DFT results

DFT (PBE) predicts that TiZrGe2 (space group P-6m2, #187) (P3m1 before relaxation) has a mass density of 6.176 g/cm³, an average nearest-neighbor distance of 2.652 angstrom, a cell length a of 3.963 angstrom, a c-axis length of 5.620 angstrom and a minimum pair distance r_min around Ti sites of 2.636 angstrom. PET-OMat-S (machine-learned potential) predicts that PtCoGeSi (space group Pm, #6) has an E_form of -0.44 eV/atom. r2SCAN meta-GGA gives CuPt-ordered InGaSb2 (space group R3m) a lowest zone-center optical phonon frequency (negative if imaginary) of 40.33 1/cm. rigid-ion Morse (force field) gives GeSiO4 (space group P321, #150) (-1.6% equibiaxial strain in (0001)) a ΔE vs. the undeformed cell of 4.039 meV per atom and an average in-plane normal stress (+ tensile, − compressive) of -2.187 GPa. CHGNet 0.3.0 (machine-learned potential) gives VMgBaO4 (space group I4mm, #107) (remark: without LO-TO splitting) a highest phonon wavenumber at q = 0 (without LO–TO splitting) of 557 1/cm. DFT-LDA predicts that CoFe3 (space group Cmmm, #65) has a Fermi velocity averaged over the Fermi surface of 2.726 10⁵ m/s, a spin polarisation in the vicinity of the Fermi level of -6.97 % and a maximum atom-resolved spin moment of 2.125 μ_B. DFT (PBEsol) gives Al2CuAg (space group P-6m2, #187) (-1.5% equibiaxial strain in (0001)) a lowest zone-center optical phonon frequency (negative if imaginary) of 72.93 1/cm. r2SCAN meta-GGA gives NaCl-type caesium fluoride a mean atomic volume of 27.2 Å3/atom. As measured, CsF (Fm-3m) has a volume of 27.11 Å³/atom (diffraction). r2SCAN meta-GGA predicts that InYF6 (space group P4/mmm, #123) (+0.75% equibiaxial strain in (110)) has a m_e* of 0.59 mₑ. SCAN gives aluminium arsenide (AlAs) (+1.2% [001] uniaxial strain) a hole eff. mass (directional harmonic avg.) of 0.275 mₑ, a ΔE vs. the undeformed cell of 0.840 meV per atom and a stress along the uniaxial loading direction (positive for tension) of 1.000 GPa. PBE+D3(BJ) gives beta-gallium monosulfide (+3% biaxial strain parallel to (0001), zero out-of-plane strain) an average nearest-neighbor distance of 2.375 angstrom, a distance from sulfur to the closest atom in its first coordination shell of 2.375 angstrom and a longest S–neighbour distance in the first coordination sphere of 2.375 angstrom. DFT-LDA gives AlGaP2 (space group P3m1, #156) a mean atomic volume of 20.0 Å3/atom. PBE+D3(BJ) gives PtTaTe4 (space group P2/m, #10) a mean Ta-site bond distance (CN = 6) of 2.783 angstrom. vdW-DF-cx predicts that SnZrHf2S8 (space group P2/m, #10) (remark: doubtful: it includes the strain energy of another functional's geometry) has an E_form of -1.38 eV/atom. AM05 gives LaMnSi2 (space group Cmcm) (-3% biaxial strain in the (100) plane) a net magnetization of 0.42 Bohr magnetons per atom. In the lab, LaMnSi2 (Cmcm) shows a net moment of 0.45 μB/atom (extrapolated to infinite field, at 4.2 K, by magnetic measurements, on a polycrystal). DFT (PBEsol) predicts that Pt8GeSi7 (space group Pm, #6) has a cell length a of 5.608 angstrom, a unit-cell parameter b of 7.239 angstrom, a c-axis length of 5.934 angstrom, a mass density of 12.62 g/cm³, an average nearest-neighbor distance of 2.426 angstrom and a β angle of the conventional unit cell of 90.09 °.